Calculated properties

crystal, space group, method, atomic volume [Å³/atom], experiment
pyrite-type RuS2, Pa-3, r2SCAN, 14.9, volume = 14.72 Å³/atom (diffraction)
In2GaSb3, I-4m2, MACE-MPA-0 (machine-learned potential), 33.9, -
Co3Pt, Pm-3m, SevenNet-0 (machine-learned potential), 12.2, -
Lu2Si2O7, C2/m, PET-OMAD-S (machine-learned potential), 12.7, "volume = 12.51 Å³/atom (293 K, diffraction)"
ordered Cd0.5Zn0.5S, #156, PET-OMAD-S (machine-learned potential), 21.9, -
In4Al2P5As, #6, PBE+D3, 24.5, -
Mg3ZnGe2Si2N8, P1, LDA, 10.8, -
MnBi, #194, PET-OMat-S (machine-learned potential), 23.2, volume = 24.50 Å³/atom (diffraction)
rock-salt CaS, Fm-3m, PW91, 23.3, volume = 23.03 Å³/atom (diffraction)
AuCuAl4, #67, PET-MAD-S 1.6 (machine-learned potential), 16.0, -
Hf2CuAl3, #8, PBEsol, 16.6, -
Al3GaN4, Pm-3m, PET-OMat-S (machine-learned potential), 8.8, -
In2Al2AsPSb2, #6, revPBE+D3(BJ), 27.7, -
Ni6BSi2, #189, PBEsol, 10.0, volume = 10.38 Å³/atom (diffraction)
Co2PBr, #187, PET-OMat-S (machine-learned potential), 14.4, -
Ni2GeSi, P21, PBE, 12.4, -
SrGaAl2Si, #164, PBE, 23.5, -
K4Mg4Sb3As, I4mm, PBEsol, 30.2, -
Li4SeSO8, #2, r2SCAN, 12.2, -
Co5NiP3, #38, PBE, 10.7, -
Na3LiInVO6, #1, PBE+U, 15.3, -
BC8 Ge, -, GFN1-xTB (tight binding), 22.6, "Ge (Fd-3m): volume = 22.64 Å³/atom (298 K, diffraction)"
hexagonal La2O3, #164, PBEsol, 16.0, La2O3 (Ia-3): volume = 18.62 Å³/atom (diffraction)
PbZr3O4F6, #225, SevenNet-0 (machine-learned potential), 12.2, -
Mg2AgAu, #123, PET-MAD-S 1.6 (machine-learned potential), 17.6, -
ordered Al0.75In1.25O3, #1, PBE, 10.9, -
NaPdPb, #69, r2SCAN, 22.3, -
Nb3CN2, Amm2, PET-OMAD-S (machine-learned potential), 11.5, -
scheelite-type LuVO4, #88, PBE, 11.7, "LuVO4 (I41/amd): volume = 12.80 Å³/atom (298 K, diffraction)"
HfZrTiN3, #44, PET-OMAD-S (machine-learned potential), 10.9, -
MgZn2O3, #8, PBE, 12.3, -
TaWO4, #65, PBE, 11.5, -